According to SCAN, rhombohedral yttrium orthoaluminate (space group R32) has a compression modulus of 190 GPa. Experimentally, YAlO3 (Pnma) has a bulk modulus of 192 GPa.

According to SevenNet-0 (machine-learned potential), rhombohedral LaY₄P₅ (space group R3̄m) has a compression modulus of 82 GPa.

According to optB86b-vdW, cubic NiCu₂ (space group Fm3̄m) has a compression modulus of 125 GPa.

According to EAM (force field), Au (space group Fm-3m) has a compression modulus of 167 GPa. In the lab, it shows a bulk modulus of 166 GPa (fcc).

At the PBE level, GaAlBi2 (space group R3m) shows a compression modulus of 37 GPa.

At the PET-MAD-S 1.6 (machine-learned potential) level, TiWCB (space group R3m) shows a compression modulus of 246 GPa.

According to MACE-MPA-0 (machine-learned potential), tetragonal niobium nitride (space group I4₁md) has a compression modulus of 355 GPa. In experiments on NbN (hexagonal epsilon-NbN, P63/mmc), the bulk modulus is 373.3 GPa (ceramic, 300 K, ultrasonic interferometry).

At the SevenNet-0 (machine-learned potential) level, hexagonal CrHI (space group P6₃/mmc) shows a compression modulus of 31 GPa.